r²SCAN run on Al₄NAs₃ [Amm2] finished: lattice constant a = 3.783 Å, lattice constant b = 7.604 Å, lattice constant c = 10.66 Å, density = 3.754 g/cm³, mean distance to the nearest neighbour = 2.189 Å
r²SCAN run on LaCo₂Ga₂B [P4/mmm] finished: lattice constant a = 4.008 Å, lattice constant c = 5.649 Å, density = 7.450 g/cm³, mean distance to the nearest neighbour = 2.291 Å, shortest distance from Co to its first shell of neighbours = 2.004 Å, longest distance from Co to its first shell of neighbours = 2.004 Å
r²SCAN run on CaMgO₂ [Pmmn] finished: lattice constant a = 3.148 Å, lattice constant b = 4.599 Å, lattice constant c = 6.398 Å, density = 3.456 g/cm³, mean distance to the nearest neighbour = 2.174 Å, mean distance from Ca to its 6 nearest neighbours = 2.333 Å
HSE run on Ca2SrBr6 [P-62m] finished: lattice constant a = 7.914 Å, lattice constant c = 4.765 Å, density = 4.158 g/cm³, mean distance to the nearest neighbour = 3.056 Å
r²SCAN run on CdMg2S3 [P3m1] finished: lattice constant a = 4.055 Å, lattice constant c = 9.931 Å, density = 3.019 g/cm³, mean distance to the nearest neighbour = 2.464 Å, mean distance from S to its 4 nearest neighbours = 2.484 Å
HSE run on stannite CuMn₂InSe₄, -2.25% biaxial strain in the (001) plane finished: lattice constant a = 5.735 Å, lattice constant c = 12.12 Å, density = 5.035 g/cm³, mean distance to the nearest neighbour = 2.489 Å, shortest distance from Mn to its first shell of neighbours = 2.545 Å, longest distance from Mn to its first shell of neighbours = 2.545 Å [lab value: unstrained CuMn2InSe4 (I-42m): a = 5.811, c = 11.574 Å (powder X-ray diffraction)]
HSE run on In₃AlAs₂Sb₂ [Cmm2], +0.5% uniaxial strain along [010] finished: lattice constant a = 8.773 Å, lattice constant b = 8.865 Å, lattice constant c = 6.212 Å, density = 5.257 g/cm³, mean distance to the nearest neighbour = 2.616 Å, shortest distance from As to its first shell of neighbours = 2.518 Å
r²SCAN run on HfAuGa [P6̄m2] (remark: doubtful: the cell's symmetry or starting geometry may have kept it from a lower structure) finished: lattice constant a = 4.418 Å, lattice constant c = 6.318 Å, density = 13.84 g/cm³, mean distance to the nearest neighbour = 2.688 Å
r²SCAN run on CrRh₄ [I4/m] finished: lattice constant a = 5.987 Å, lattice constant c = 3.805 Å, density = 11.29 g/cm³, mean distance to the nearest neighbour = 2.668 Å, shortest distance from Cr to its first shell of neighbours = 2.668 Å, longest distance from Cr to its first shell of neighbours = 2.685 Å
GGA-PBEsol run on RbNaS [P4/nmm], +0.5% uniaxial strain along [001] finished: lattice constant a = 4.642 Å, lattice constant c = 7.579 Å, density = 2.857 g/cm³, mean distance to the nearest neighbour = 2.982 Å, shortest distance from Rb to its first shell of neighbours = 3.328 Å, longest distance from Rb to its first shell of neighbours = 3.537 Å [lab value: unstrained RbNaS (PbFCl type, P4/nmm): a = 4.696, c = 7.559 Å]
r²SCAN run on half-Heusler TiPtGe [F-43m], at 5 GPa finished: lattice constant a = 5.895 Å, density = 10.23 g/cm³, mean distance to the nearest neighbour = 2.553 Å, shortest distance from Pt to its first shell of neighbours = 2.553 Å, longest distance from Pt to its first shell of neighbours = 2.553 Å, change in volume = -2.747 % [lab value: TiPtGe (F-43m) at ambient pressure: a = 5.935 Å (powder, diffraction)]
GGA-PBEsol run on ScWN₃ [P2₁/m] finished: lattice constant a = 5.294 Å, lattice constant b = 3.447 Å, lattice constant c = 7.883 Å, density = 6.569 g/cm³, mean distance to the nearest neighbour = 1.902 Å, β of the conventional cell = 107.9 °
r²SCAN run on La2YNi2 [Cmmm] finished: lattice constant a = 4.420 Å, lattice constant b = 14.27 Å, lattice constant c = 3.964 Å, density = 6.432 g/cm³, mean distance to the nearest neighbour = 2.776 Å
r²SCAN run on MgYZn₂In [I4̄m2] finished: lattice constant a = 4.269 Å, lattice constant c = 11.42 Å, density = 5.729 g/cm³, mean distance to the nearest neighbour = 2.674 Å
r²SCAN run on PdIn [Pm3̄m], -1% biaxial strain in the (111) plane finished: lattice constant a = 3.256 Å, density = 10.65 g/cm³, mean distance to the nearest neighbour = 2.807 Å, shortest distance from Pd to its first shell of neighbours = 2.807 Å, longest distance from Pd to its first shell of neighbours = 2.857 Å, strain normal to the (111) plane = 0.983 % [lab value: unstrained PdIn (B2, Pm-3m): a = 3.25 Å]
r²SCAN+rVV10 run on AlB₃N₄ [Pm], -1.5% uniaxial strain along [001] finished: lattice constant a = 4.457 Å, lattice constant b = 2.627 Å, lattice constant c = 5.130 Å, density = 3.216 g/cm³, mean distance to the nearest neighbour = 1.539 Å, shortest distance from N to its first shell of neighbours = 1.471 Å
r²SCAN run on RaMgPH [P3m1], +0.5% biaxial strain in the (0001) plane finished: lattice constant a = 4.490 Å, lattice constant c = 5.277 Å, density = 5.088 g/cm³, mean distance to the nearest neighbour = 2.272 Å, shortest distance from Mg to its first shell of neighbours = 1.905 Å, longest distance from Mg to its first shell of neighbours = 1.905 Å
r²SCAN run on FePd [Fddd] finished: lattice constant a = 5.320 Å, lattice constant b = 5.317 Å, lattice constant c = 7.781 Å, density = 9.793 g/cm³, mean distance to the nearest neighbour = 2.659 Å, mean distance from Pd to its 12 nearest neighbours = 2.690 Å
r²SCAN run on Nb₄Ni [Fmmm], at 8 GPa finished: lattice constant a = 3.371 Å, lattice constant b = 4.256 Å, lattice constant c = 22.04 Å, density = 9.040 g/cm³, mean distance to the nearest neighbour = 2.618 Å, shortest distance from Ni to its first shell of neighbours = 2.554 Å
r²SCAN run on Zn₂Sn₂AsSb₃ [C2] finished: lattice constant a = 13.88 Å, lattice constant b = 6.206 Å, lattice constant c = 6.198 Å, density = 5.613 g/cm³, mean distance to the nearest neighbour = 2.584 Å, β of the conventional cell = 116.4 °
GGA-PBEsol run on 33R-SiC, -1% biaxial strain in the (11-20) plane finished: lattice constant a = 3.059 Å, lattice constant c = 82.26 Å, density = 3.274 g/cm³, mean distance to the nearest neighbour = 1.872 Å, shortest distance from C to its first shell of neighbours = 1.871 Å, longest distance from C to its first shell of neighbours = 1.880 Å [lab value: unstrained SiC (33R, R3m): a = 3.08, c = 83.1 Å; unstrained SiC (4H, P63mc): density 3.16 g/cm³]
r²SCAN run on tetragonal YNbO₄ [I4₁/a] finished: lattice constant a = 5.199 Å, lattice constant c = 10.98 Å, density = 5.502 g/cm³, mean distance to the nearest neighbour = 1.952 Å, mean distance from Nb to its 4 nearest neighbours = 1.874 Å [lab value: a = 5.16, c = 10.91 Å (scheelite), density 5.7 g/cm³ (fergusonite, tetragonal, natural mineral)]
HSE run on KCaBr3 [Cmcm] finished: lattice constant a = 4.288 Å, lattice constant b = 14.35 Å, lattice constant c = 10.79 Å, density = 3.192 g/cm³, mean distance to the nearest neighbour = 2.983 Å, shortest distance from Ca to its first shell of neighbours = 2.889 Å
r²SCAN run on Rb2Na2ThO4 [C2/m] finished: lattice constant a = 13.11 Å, lattice constant b = 3.766 Å, lattice constant c = 9.223 Å, density = 4.837 g/cm³, mean distance to the nearest neighbour = 2.423 Å, β of the conventional cell = 129.3 °